Experiment gives Sr2CaWO6 (P21/c) an optical gap of 3.6 eV (at room temperature, from the onset of optical absorption). monoclinic Sr2CaWO6 was studied in PBE0, where its computed band gap equals 5.46 eV.